Calculated properties

compound, symmetry, case, functional, remark, result, experimental value
Cu2CdSiSe2Te2, C2, -, LAK, doubtful: it includes the strain energy of another functional's geometry, formation energy per atom -0.4 eV per atom, -
ZnHgTe2, "P63mc, hexagonal", -, PBE0, -, calculated bandgap 1.5 eV, -
Ga3Co3MoTi, "P-4m2, tetragonal", -, DFT-PBEsol, -, atomic volume 13 Å³ per atom, -
TiTa2Cu, P4mm, -, DFT (r2SCAN), -, ρ_calc 12.10 g/cm3; mean nearest-neighbor separation 2.753 angstrom; a-axis lattice constant 3.267 angstrom; c-axis lattice parameter 6.086 angstrom; mean Ta-site bond distance (CN = 14) 2.956 angstrom, -
manganese tetraboride, "Immm, orthorhombic", -, SCAN, doubtful: it includes the strain energy of another functional's geometry, formation energy per atom -0.2 eV per atom, -
Pb2Rh, "Fddd, orthorhombic", -, PET-MAD-S 1.6 (machine-learned potential), -, atomic volume 23 Å³ per atom, Pb2Rh (I4/mcm): volume = 21.64 Å³/atom (diffraction)
Rh7Zn, "Fm-3m, cubic", -, PET-MAD-S 1.6 (machine-learned potential), -, isotropic shear modulus μ (Hill approximation) 131.6 GPa; modulus of elasticity (Hill average) 331.7 GPa; elastic constant C11 357.1 GPa; elastic constant C12 167.8 GPa; elastic constant C44 164.1 GPa; ν_VRH 0.261, -
CuCsSe, "P63/mmc, hexagonal", -, DFT-PBEsol, -, atomic volume 27 Å³ per atom, -
Sn2InPd4Sb, "I4/mmm, tetragonal", on the lattice of Au4InSn2Sb, WC, -, calculated bandgap 0.0 eV, -
vanadium(III) iodide, -, two-dimensional (2D) nanosheet, DFT-PBEsol, -, WF 5.0 eV, -
La2S2Te, "P-3m1, trigonal", -, DFT (r2SCAN), -, bulk elastic modulus 57 GPa, -
ZrHf4S10, "C2/m, monoclinic", +1.5% shear strain between [010] and [001], TASK, -, calculated bandgap 1.8 eV, -
Ag4In4S6TeSe, P1, -, PET-MAD-S 1.6 (machine-learned potential), -, lowest optical-branch frequency at the BZ center (negative for an imaginary mode) 15.23 cm^-1, -
Ir8Cu, I4/mmm, -, DFT (r2SCAN), -, bulk elastic modulus 341 GPa, -
PtFeMnTi, "F-43m, cubic", "+2.25% biaxial strain in the (001) plane, other dimensions held", DFT (r2SCAN), doubtful, average in-plane stress (σxx + σyy)/2 (tensile > 0) 6.289 GPa, -
Bi9Cd4Sr9, "Pbam, orthorhombic", -, MGGAC, -, density of states N(E) averaged over approximately EF ± 0.4 eV 0.278 states/eV per atom, -
Pd8Pt2Mn, "C2/m, monoclinic", spins ferromagnetic, hybrid DFT (HSE06), -, net magnetization 0.8 μ_B/atom, -
N, Immm, at 6 GPa, HSE06+D3, -, ΔV/V -35.06 %, -
HgIr7, "Fm-3m, cubic", -, PET-OMAD-S (machine-learned potential), -, polycrystalline longitudinal sound velocity 4.958 km/s; transverse elastic wave velocity in the polycrystal 2.828 km/s; Debye temperature from elastic wave velocities 382.2 K, -
La4ScGa3O12, P-1, on the lattice of La4AlGa3O12, DFT-PBEsol, -, bulk elastic modulus 212 GPa, -
D019 PtCo3, "P63/mmc, hexagonal", spins parallel, DFT-PBEsol, -, net magnetization 1.4 μ_B/atom, -
Pb2FeC6N6, "P-3, trigonal", -, mBEEF, doubtful, hole eff. mass (directional harmonic avg.) 4.484 mₑ, -
Ga2ZnCu2S5, "Cm, monoclinic", on the lattice of Cu2ZnIn2S5, SG4, doubtful: the gap is so narrow that the bands may be crossed or inverted, calculated min. direct gap 0.084 eV, -
Pb3Te2Br2, C2/m, "+1.5% biaxial strain in the (001) plane, other dimensions held", TASK, -, calculated bandgap 2.1 eV, -
GaNi2Co, "P4/mmm, tetragonal", -3% biaxial strain in the (001) plane, DFT-PBEsol, without LO-TO splitting, highest Γ-point phonon frequency 308 cm^-1, -
TiCuLa3S7, "P63, hexagonal", -, DFT-PBEsol, -, atomic volume 22 Å³ per atom, -
GeO2, C2/m, +0.5% uniaxial strain along [001], DFT-PBEsol, doubtful, hole eff. mass (directional harmonic avg.) 3.534 mₑ, -
Mo3Pt3Co2, Pmm2, -, MACE-MPA-0 (machine-learned potential), -, isotropic shear modulus μ (Hill approximation) 74.28 GPa; modulus of elasticity (Hill average) 202.1 GPa; ν_VRH 0.360; polycrystalline longitudinal sound velocity 4.886 km/s; transverse elastic wave velocity in the polycrystal 2.282 km/s; Debye temperature from elastic wave velocities 314.3 K, -
BiInTlH, "P3m1, trigonal", -, TASK, -, CBM effective mass 0.18 mₑ, -
BaSe2O, "P-421m, tetragonal", -, MACE-MPA-0 (machine-learned potential), -, formation energy per atom -1.1 eV per atom, -
In6P4SbAs, "C222, orthorhombic", -, DFT-PBEsol, -, formation energy per atom -0.2 eV per atom, -
ZnMg3STe3, "R3m, rhombohedral", -, r2SCANh, -, E_onset (α = 10 μm⁻¹) 3.855 eV; reflectance (589 nm) 17.48 %; real refractive index (589 nm) 2.437; imaginary part of the refractive index at 589 nm 0.000; real refractive index (193 nm) 2.022; imaginary part of the refractive index at 193 nm 2.100, -